rev-vdW-DF2 run on W2Re2S5Te3 in P3m1 finished: enthalpy of formation = -0.41 eV per atom
GGA-PBEsol run on BaAl2GeO6 in R-3 (remark: without LO-TO splitting) finished: top zone-centre optical mode = 657 1/cm
r2SCAN+SOC run on CdHgSe2 in P4/mmm finished: density of states within about 0.4 eV of the Fermi energy = 0.271 states/eV per atom
r2SCAN+rVV10 run on SnBi4S7 in Cm finished: atomic volume = 25.6 Å³ per atom
HSE run on RbKZnTe in F-43m, on the lattice of RbKHgTe finished: bulk elastic modulus = 12 GPa
GGA-PBEsol run on Fe2Co4Si3Ge in Pmm2, -2% uniaxial strain along [001] finished: first-shell Si bond distance (max.) = 2.550 angstrom, mean transverse strain ε_trans = 0.521 %
GGA-PBEsol run on Mg2Cd3S3Se2 in Imm2 finished: atomic volume = 25.2 Å³ per atom
LDA (VWN) run on davemaoite (monocalcium silicate) in Pm-3m finished: electron effective mass = 0.39 m₀
GGA-PBEsol run on kravtsovite (PdAg2S) finished: lowest zone-center optical phonon frequency (negative if imaginary) = 36.81 1/cm
PET-OMat-S (machine-learned potential) run on BaCuAg2In in I4mm, +3% uniaxial strain along [001] finished: atomic volume = 25.2 Å³ per atom
DFT-LDA run on Rh3Te2 in R32 finished: enthalpy of formation = -0.02 eV per atom
MACE-MPA-0 (machine-learned potential) run on CePt2Zn3 in P6/mmm finished: atomic volume = 17.8 Å³ per atom
PBEsol+D3(BJ) run on Ga4Al4P5As3 in Pmm2 (remark: doubtful) finished: electron effective mass = 0.39 m₀
TASK run on InSiS3 in P-31m, +3% uniaxial strain along [1-100] finished: computed band gap = 2.36 eV
GGA-PBEsol run on W3RuS4 in P-1 finished: atomic volume = 15.7 Å³ per atom
DFT-LDA run on NbNi2Sn in Fm-3m finished: elastic stiffness coefficient c44 = 84.43 GPa, Poisson's ratio (Hill) = 0.401, longitudinal sound velocity v_l (polycrystalline) = 5.199 km s⁻¹, transverse sound velocity v_t of the polycrystalline aggregate = 2.116 km s⁻¹, Debye temperature from elastic constants = 296.3 K; vs observed: Debye temperature = 206 K (calorimetric, low-temperature specific heat)